Q: What does DFT-PBEsol give for HfZrSi (space group P6₃/mmc) (remark: without LO-TO splitting)?
A: The maximum zone-center phonon frequency (no LO-TO splitting) is 325 cm^-1.

Task: estimate the rigid-ion Morse (force field) result for K2NiF4-type Ba₂ZrO₄ (-1.5% (001) biaxial strain).
Answer: strain energy E_s 7.532 meV per atom and average in-plane stress (tensile positive) -4.912 GPa

Task: estimate the PET-MAD-S 1.6 (machine-learned potential) result for LuTiN2 (space group R-3m).
Answer: stiffness matrix element C44 177.1 GPa, Poisson's ratio (Hill) 0.191, aggregate compressional wave velocity V_P 6.837 km s⁻¹, transverse sound velocity v_t of the polycrystalline aggregate 4.226 km s⁻¹ and Debye temperature Θ_D from the average sound velocity 620.1 K

Task: estimate the DFT-r2SCAN result for chalcopyrite CuGaSe2 (space group I-42d) (+0.75% biaxial strain in the (110) plane).
Answer: strain perpendicular to the (110) plane -0.538 %

Q: What does r2SCAN+rVV10 give for TiZnIn₂ (space group P4/mmm) (remark: doubtful: it includes the strain energy of another functional's geometry)?
A: The ΔH_f is -0.19 eV atom⁻¹.

Task: estimate the r2SCAN+D3(BJ) result for TaWV₂S₈ (space group Pmm2) (+1.6% (010) biaxial strain).
Answer: longest center-to-vertex distance in the V coordination polyhedron 2.420 Å and strain perpendicular to the (010) plane -0.520 %

Task: estimate the MS-B86bl result for HfFeIrZn (space group F4̄3m).
Answer: density of electronic states g(E) within roughly 0.2 eV on either side of the Fermi level 0.979 states/eV per atom, Fermi velocity averaged over the Fermi surface 2.181 10⁵ m/s, spin polarization around the Fermi energy -75.09 % and largest local spin magnetic moment μ_spin 1.059 μ_B

Q: What does GLLB-SC give for B₅P₂AsBiSb (space group P1) (remark: doubtful)?
A: The CBM effective mass is 0.29 m₀.

Task: estimate the DFT-HSE06 result for TaRh2Ga (space group I4/mmm).
Answer: volume 14.6 A^3/atom

Q: What does HSE12s give for Rb₂K₂SeS (space group Pmn2₁)?
A: The volume is 34.5 A^3/atom.

Q: What does r2SCAN+rVV10 give for Ni₂Te (space group Cmcm) (+1.5% (010) biaxial strain) (remark: without LO-TO splitting)?
A: The maximum zone-center phonon frequency (no LO-TO splitting) is 275 cm^-1.

Q: What does vdW-DF3-opt1 give for SbS (space group P3̄m1) (under +2.25% shear between [112̄0] and [0001]) (remark: without LO-TO splitting)?
A: The maximum zone-center phonon frequency (no LO-TO splitting) is 265 cm^-1.

Q: What does DFT-HSE06 give for Cu₂CrAlO₄ (space group C2/m)?
A: The largest local spin magnetic moment μ_spin is 2.834 μ_B.

Task: estimate the SevenNet-l3i5 (machine-learned potential) result for orthorhombic PtSi (space group Pnma).
Answer: min. optical phonon freq. at Γ (imag. as negative) -42.74 cm^-1

Q: What does MACE-MPA-0 (machine-learned potential) give for V₂TiMoSi₄ (space group Pmm2)?
A: The ΔH_f is -0.32 eV atom⁻¹.

Q: What does DFT (LDA) give for BaAlSn (space group P6̄m2)?
A: The volume is 30.5 A^3/atom.

Task: estimate the PET-MAD-S 1.6 (machine-learned potential) result for FrRb₃Br₄ (space group Cmmm).
Answer: ΔH_f -2.06 eV atom⁻¹

Task: estimate the DFT-PBEsol result for NbTiMn₄ (space group F4̄3m).
Answer: volume 12.5 A^3/atom

Experiment gives MoGe2 (Pnma) a volume of 15.65 Å³/atom (diffraction).
Q: What does DFT (LDA) give for MoGe₂ (space group P6₂22)?
A: The volume is 14.5 A^3/atom.

In experiments on unstrained Ta2O5 (Amm2), the band gap is 4.0 eV (powder, diffuse reflectance).
Q: What does rMGGAC give for Ta₂O₅ (space group Cmmm) (under +1.5% shear between [001] and [100])?
A: The theoretical minimum direct band gap is 3.421 eV.

Task: estimate the vdW-DF-cx result for Sc₂SbBi (space group P6₃/mmc) (under 1.5 GPa pressure) (remark: without LO-TO splitting).
Answer: maximum zone-center phonon frequency (no LO-TO splitting) 253 cm^-1

Task: estimate the DFT-r2SCAN result for MgV2O6 (space group C2/m) (-2.4% uniaxial strain along [100]) (remark: doubtful: a label or description may not fit the structure that was computed).
Answer: strain energy E_s 0.726 meV per atom and σ_uniaxial (tensile > 0) -1.009 GPa

Q: What does DFT-r2SCAN give for GaTaO4 (space group Cmmm)?
A: The min. optical phonon freq. at Γ (imag. as negative) is 94.88 cm^-1, the average lattice thermal conductivity at 300 K is 17.84 W/(m K) and the average κ_L at 300 K (isotopically pure) is 17.90 W/(m K).

Task: estimate the TM result for Sr₂PbS₄ (space group P2₁/m).
Answer: volume 27.0 A^3/atom

Task: estimate the DFT-r2SCAN result for BaAuIn₃ (space group I4mm).
Answer: ΔH_f -0.61 eV atom⁻¹

Task: estimate the BEEF-vdW result for Y₂TeSe (space group R3m) (uniaxial strain ε = -0.75% along [112̄0]) (remark: doubtful).
Answer: Fermi velocity averaged over the Fermi surface 2.836 10⁵ m/s

Task: estimate the PBE0 result for Ag₂CdS₄ (space group I4₁/a).
Answer: theoretical VBM–CBM gap 1.12 eV

Task: estimate the DFT-HSE06 result for Be2Zn3CdSe2S2Te2 (space group P1).
Answer: shear modulus (VRH average) 30.89 GPa, VRH Young's modulus 79.34 GPa, highest Γ-point phonon frequency of the simulation cell 495.7 cm^-1, mixing enthalpy with respect to P1 Be₂Zn₃CdSe₄Te₂ and P1 Be₂Zn₃CdS₄Te₂ 13.63 meV per atom, Poisson's ratio (Hill) 0.284 and aggregate compressional wave velocity V_P 4.548 km s⁻¹

Q: What does DFT-r2SCAN give for Sr₃Al₂As₄ (space group C2/c) (under biaxial strain of +1.5% in the (100) plane, other dimensions fixed)?
A: The static dielectric constant ε_0 is 16.5.

Task: estimate the DFT-PBEsol result for TiAl₂ (space group Cmcm) (at the lattice parameters of MoAl₂).
Answer: density of electronic states g(E) within roughly 0.2 eV on either side of the Fermi level 0.639 states/eV per atom

Q: What does DFT-PBEsol give for ZnCoB (space group P4/nmm)?
A: The min. optical phonon freq. at Γ (imag. as negative) is 116.2 cm^-1, the phonon-limited in-plane resistivity ρ_ab at 300 K is 12.35 μΩ cm, the phonon-induced electrical resistivity in the c direction at 300 K is 21.26 μΩ cm, the electron-phonon coupling strength λ is 0.230 and the electron mean free path (EMFP) at 300 K is 13.44 nm.

Q: What does DFT-HSE06 give for IrCo₃Al₄ (space group P4/mmm)?
A: The theoretical VBM–CBM gap is 0.00 eV.